Within DFT-PBEsol, Be4ZnSe5 (R3m) is found to have a harmonic average of the effective mass of holes over crystal directions of 0.440 m_0, a G_H of 45.62 GPa, a VRH Young's modulus of 113.9 GPa, a second-order elastic constant C11 of 141.2 GPa and a second-order elastic constant C12 of 43.97 GPa.

tetragonal B7 N1 P6 (I-4m2, #119) was studied in GFN1-xTB (tight binding), where its harmonic average of the effective mass of holes over crystal directions equals 0.297 m_0.

LaLuNb2S8 (I-4) was studied in DFT-r2SCAN, where its harmonic average of the effective mass of holes over crystal directions equals 0.961 m_0 and its largest normal-mode wavenumber at the simulation cell's Brillouin-zone center equals 419.0 cm^-1.

monoclinic Ca1 K2 S1 Te2 Zn1 (Cm, #8) was studied in DFT (LDA), where its harmonic average of the effective mass of holes over crystal directions equals 0.700 m_0.

Within r2SCAN+rVV10, orthorhombic Ag1 C8 Cu1 N8 Ni2 (Amm2, #38) (remark: doubtful) is found to have a harmonic average of the effective mass of holes over crystal directions of 3.107 m_0.

Within DFT (LDA), orthorhombic Cd1 S2 Te1 Zn2 (Imm2, #44) is found to have a harmonic average of the effective mass of holes over crystal directions of 0.498 m_0.

trigonal Al5 As2 In1 P4 (P3m1, #156) was studied in DFT-PBEsol, where its harmonic average of the effective mass of holes over crystal directions equals 0.287 m_0, its G_H equals 40.38 GPa, its VRH Young's modulus equals 103.3 GPa, its second-order elastic constant C11 equals 139.2 GPa and its second-order elastic constant C12 equals 50.61 GPa.

ScNaTe2 (P-421m) was studied in MS-B86bl, where its harmonic average of the effective mass of holes over crystal directions equals 0.395 m_0.

tetragonal Mg1 O2 Sr1 (P4/mmm, #123) was studied in r2SCAN+D3(BJ)-ATM, where its harmonic average of the effective mass of holes over crystal directions equals 1.059 m_0.

Within DFT (LDA), monoclinic Pb2 Se4 Sr1 Tl2 (C2/m, #12) (remark: doubtful) is found to have a harmonic average of the effective mass of holes over crystal directions of 0.569 m_0.

half-Heusler TiIrAs was studied in DFT-PBEsol, where its harmonic average of the effective mass of holes over crystal directions equals 0.419 m_0, its G_H equals 66.34 GPa, its VRH Young's modulus equals 177.9 GPa, its second-order elastic constant C11 equals 251.4 GPa and its second-order elastic constant C12 equals 154.1 GPa.

trigonal Br6 In2 Zr1 (P-3m1, #164) was studied in rVV10 (remark: doubtful), where its harmonic average of the effective mass of holes over crystal directions equals 0.819 m_0.

CaAgSb (P63mc) was studied in DFT-r2SCAN, where its harmonic average of the effective mass of holes over crystal directions equals 0.210 m_0. Experiment gives CaAgSb (Pnma) a hole mass of 0.5 m_e (polycrystal, 323 K, Seebeck and Hall data).

Within DFT-r2SCAN, orthorhombic Hg2 S1 Se1 Te2 Zn2 (Fmm2, #42) (remark: doubtful: the gap is so narrow that the bands may be inverted) is found to have a harmonic average of the effective mass of holes over crystal directions of 0.072 m_0.

Within DFT-PBEsol, Ga2AsPS6Se2 (P1) is found to have a harmonic average of the effective mass of holes over crystal directions of 0.719 m_0, a G_H of 14.40 GPa, a VRH Young's modulus of 35.32 GPa, a largest normal-mode wavenumber at the simulation cell's Brillouin-zone center of 539.0 cm^-1, a mixing energy relative to GaAsS3Se and GaPS3Se in the P1 structure of 0.975 meV per atom and a Poisson's ratio (Voigt–Reuss–Hill average) of 0.227.

ZnSiN2 (I-42d) was studied in LDA+U, where its harmonic average of the effective mass of holes over crystal directions equals 1.208 m_0.